Ti2CSe2 (I4/mmm, tetragonal), at 6 GPa by PBE+D3(BJ) (remark: doubtful) => density of states within about 0.2 eV of the Fermi level 0.384 states/eV per atom
NbHfSe4 (P2/m, monoclinic) by LDA (VWN) => density of states within about 0.2 eV of the Fermi level 0.430 states/eV per atom
Al3LuO6 (R3, rhombohedral) by MACE-MPA-0 (machine-learned potential) (remark: without LO-TO splitting) => top optical phonon 713 cm⁻¹
rutile-type BeF2 (P42/mnm) by HSE06@PBE => computed smallest direct gap 11.53 eV
SnSTe (R3m, rhombohedral) by PBE+D3(BJ) => density of states within about 0.2 eV of the Fermi level 0.619 states/eV per atom, mean Fermi velocity 6.343 10⁵ m/s
RuZrHfN3 (P-3m1, trigonal) by LAK => density of states within about 0.4 eV of the Fermi level 0.152 states/eV per atom
hcp Sr (P63/mmc) by rev-vdW-DF2 => density of states within about 0.2 eV of the Fermi level 1.173 states/eV per atom, mean Fermi velocity 3.107 10⁵ m/s
MoOS (F-43m, cubic), +3.6% [001]/[110] shear strain by SCAN => largest spin moment on one atom 1.775 μB
α-quartz silica by PBE => mean electron mass 1.37 electron masses [experiment: SiO2 (amorphous): electron mass 0.5 m_e (film, tunnelling effective mass, thermally grown thin oxide, Fowler-Nordheim tunnelling)]
AlB3N3As (Pmm2, orthorhombic) by MACE-MPA-0 (machine-learned potential) (remark: doubtful: it includes the strain energy of another functional's geometry) => energy of formation -0.41 eV per atom
WMoTe4 (P-6m2), -1.5% biaxial strain in the (0001) plane by HSE06@PBE => computed smallest direct gap 1.607 eV
In3P2Sb (Imm2, orthorhombic) by r²SCAN => hole mass (harmonic mean over directions) 0.081 m_e
Pt3Cu (Pmmm), at 5 GPa by LAK => computed band gap 0.00 eV
MnNbSi2 (P21) by r²SCAN (remark: doubtful: it includes the strain energy of another functional's geometry) => energy of formation -0.28 eV per atom
AlIn3SbN3 (R3m) by MACE-MPA-0 (machine-learned potential) => shear modulus (Hill average) 33.10 GPa, Young's modulus (Hill average) 89.61 GPa, elastic constant C11 139.4 GPa, elastic constant C12 80.70 GPa, elastic constant C13 76.25 GPa, elastic constant C33 178.0 GPa
Pb2CaSrO6 (P4/mmm, tetragonal) by r²SCAN (remark: doubtful) => density of states within about 0.2 eV of the Fermi level 0.052 states/eV per atom
Mg3CuO4 (Pm-3m), +1% biaxial strain in the (001) plane, other dimensions held by PET-OMat-S (machine-learned potential) => energy relative to the unstrained cell 2.083 meV/atom, mean in-plane stress, positive in tension 3.353 GPa
Mn3CdTe4 (P-3m1, trigonal), +3% [11-20] uniaxial strain, lateral dimensions fixed by PBE (remark: not the ground state) => density of states within about 0.2 eV of the Fermi level 0.554 states/eV per atom, spin polarisation near the Fermi level 24.28 %, largest spin moment on one atom 4.024 μB, energy relative to the unstrained cell 4.407 meV/atom, uniaxial stress, positive in tension 2.017 GPa
SrBaO2 (R-3m, rhombohedral), -4.5% (0001) biaxial strain by PBEsol+D3(BJ) => hole mass (harmonic mean over directions) 1.228 m_e, energy relative to the unstrained cell 37.87 meV/atom, mean in-plane stress, positive in tension -7.776 GPa
VHfCSi (R3m, rhombohedral) by SevenNet-l3i5 (machine-learned potential) (remark: doubtful: it relaxed to a cell whose proportions differ from the given one's by over 8%) => lowest optical phonon at the zone centre (negative if imaginary) 165.4 cm⁻¹
MgCd3Te4 (P3m1), +2% uniaxial strain along [11-20] by PBE+D3 => volume 34.3 Å³ per atom
TaSiC2 (P-4m2, tetragonal) by SevenNet-l3i5 (machine-learned potential) => elastic constant C44 36.30 GPa
HgCu2SiTe4 (Ama2, orthorhombic) by r²SCAN => hole mass (harmonic mean over directions) 0.140 m_e, energy relative to the I-42m order 30.29 meV/atom
TiZnCO (R3m, rhombohedral) by PBE => lowest optical phonon at the zone centre (negative if imaginary) 135.2 cm⁻¹
YGa2 (P6/mmm) by PBEsol => volume 20.2 Å³ per atom [experiment: volume 21.05 Å³/atom (diffraction)]
aluminum tantalate (AlTaO4) (P2/c, monoclinic) by HSE06@PBE => computed band gap 5.52 eV
Sn2GeSiO8 (Cmm2) by MACE-MPA-0 (machine-learned potential) (remark: without LO-TO splitting) => top optical phonon 800 cm⁻¹
Sb3Fe2AlO9 (Cmmm, orthorhombic) by PBEsol => energy of formation -1.34 eV per atom
gray antimony (Sb), -0.5% (0001) biaxial strain by PBEsol => lattice constant a 4.305 Å, lattice constant c 11.11 Å, density 6.803 g/cm³, mean distance to the nearest neighbour 2.925 Å, shortest distance from Sb to its first shell of neighbours 2.925 Å, longest distance from Sb to its first shell of neighbours 3.293 Å [experiment: unstrained Sb (A7, R-3m): a = 4.307, c = 11.273 Å (299 K); unstrained Sb (trigonal, R-3m): density 6.691 g/cm³ (single crystal, 298 K)]
Fe3Ni2Co (P3m1, trigonal) by PET-OMat-S (machine-learned potential) => shear modulus (Hill average) 59.17 GPa, Young's modulus (Hill average) 160.1 GPa
rhombohedral barium titanate, at 12 GPa by GW (G₀W₀@LDA) => computed smallest direct gap 3.680 eV [experiment: BaTiO3 (tetragonal, P4mm) at ambient pressure: smallest direct gap 3.13 eV (single crystal, 298 K, from k^2 extrapolation, optical absorption edge)]
monoclinic ZrO2 (P21/c) by SevenNet-0 (machine-learned potential) => volume 12.2 Å³ per atom [experiment: volume 11.88 Å³/atom (diffraction)]